First-principles data

We ran PBEsol on Rh2O3(II)-type In2O3 (+1.5% (010) biaxial strain) (remark: without LO-TO splitting) and found that its highest phonon wavenumber at q = 0 (without LO–TO splitting) is 580 1/cm. In the lab, unstrained In2O3 (cubic bixbyite, Ia-3) shows a highest zone-centre phonon of 628 cm⁻¹ (powder, 300 K, Raman scattering).
When S2 Se1 Y2 (Immm) is calculated with r2SCAN (remark: without LO-TO splitting), the highest phonon wavenumber at q = 0 (without LO–TO splitting) is 309 1/cm.
When TaRh2Ga (P4/mmm) is calculated with PBEsol (remark: without LO-TO splitting), the highest phonon wavenumber at q = 0 (without LO–TO splitting) is 223 1/cm.
When La4 O8 Pd3 (I4/mmm) (-0.8% (001) biaxial strain) is calculated with MACE-MPA-0 (machine-learned potential) (remark: without LO-TO splitting), the highest phonon wavenumber at q = 0 (without LO–TO splitting) is 573 1/cm.
When C2 Ge3 Si3 (Pmm2) (P = 3 GPa) is calculated with PBEsol (remark: without LO-TO splitting), the highest phonon wavenumber at q = 0 (without LO–TO splitting) is 629 1/cm.
When monoclinic GaTe (C2/m) is calculated with r2SCAN+D3(BJ) (remark: without LO-TO splitting), the highest phonon wavenumber at q = 0 (without LO–TO splitting) is 286 1/cm. In the lab, GaTe (C2/m) shows a highest zone-centre phonon of 280 cm⁻¹ (monoclinic layered, 300 K, Raman spectroscopy).
We ran r2SCAN on Ba1 Cu2 P2 Zn1 (P-3m1) (remark: without LO-TO splitting) and found that its highest phonon wavenumber at q = 0 (without LO–TO splitting) is 285 1/cm.
We ran r2SCAN on Cu1 Pd1 Sr2 (R3m) ((11-20)-plane biaxial strain: -3%, cell clamped out of plane) (remark: without LO-TO splitting) and found that its highest phonon wavenumber at q = 0 (without LO–TO splitting) is 212 1/cm.
When Al1 Ga1 In1 Sc1 (Pmmm) is calculated with SevenNet-l3i5 (machine-learned potential) (remark: without LO-TO splitting), the highest phonon wavenumber at q = 0 (without LO–TO splitting) is 217 1/cm.
When Al4 Fe1 Ni3 (P4/mmm) is calculated with r2SCAN (remark: without LO-TO splitting), the highest phonon wavenumber at q = 0 (without LO–TO splitting) is 396 1/cm.
We ran PET-OMAD-S (machine-learned potential) on RbKAuP (P21/m) (remark: without LO-TO splitting) and found that its highest phonon wavenumber at q = 0 (without LO–TO splitting) is 311 1/cm.
When CoPb2 (I4/mcm) (on the lattice of CoSn2) is calculated with r2SCAN (remark: without LO-TO splitting), the highest phonon wavenumber at q = 0 (without LO–TO splitting) is 226 1/cm.